Simulation summary

formula	symmetry	system	method	formation energy from the elements [eV/atom]	experiment
AgK$_2$	I4/mcm, No. 140	non-spin-polarized	r2SCAN	0.09	-
nickel digermanide	Fm$\bar{3}$m, No. 225	-	r2SCAN	-0.11	-
Sc$_4$Se$_3$S	Cmmm, No. 65	-	r2SCAN+rVV10	-1.92	-
(SF3)(BF4)	Pnma	-	optB86b-vdW	-2.28	(SF3)(BF4) (phase not stated): formation enthalpy = -2025 kJ/mol (298 K)
VO(AsO4)	P4/n	-	r2SCAN+U	-1.82	-
HgCdIn4Se8	F-43m	-	r2SCAN	-0.65	-
Sc$_3$Ag$_2$AsTe$_4$	R$\bar{3}$m, No. 166	-	r2SCAN+rVV10	-1.01	-
Hg2CdZnBr8	R3m	-	r2SCAN+rVV10	-0.75	-
Pb3MnTe4	Pm-3m	-	r2SCAN+rVV10	-0.42	-
BeYSi$_2$	Cmcm, No. 63	-	r2SCAN+rVV10	-0.43	-
In$_4$BaTe$_7$	P4/mbm, No. 127	-	r2SCAN+rVV10	-0.61	-
Mg$_2$La$_3$N$_4$	R$\bar{3}$m, No. 166	-	PBEsol	-1.14	-
Pd$_3$Cu$_2$O$_5$	P4$_2$/m, No. 84	-	r2SCAN+U	-0.74	-
β-vanadium pentoxide	-	-	r2SCAN+U	-2.27	V2O5 (Pmmn): formation enthalpy = -373 kcal/mol, or -2.311 eV/atom (298 K)
rutile germanium dioxide	-	-	HSE06	-1.70	formation enthalpy = -580.1 kJ/mol (298.15 K)
CdBiSiS$_4$	P4/nnc, No. 126	-	r2SCAN	-0.61	-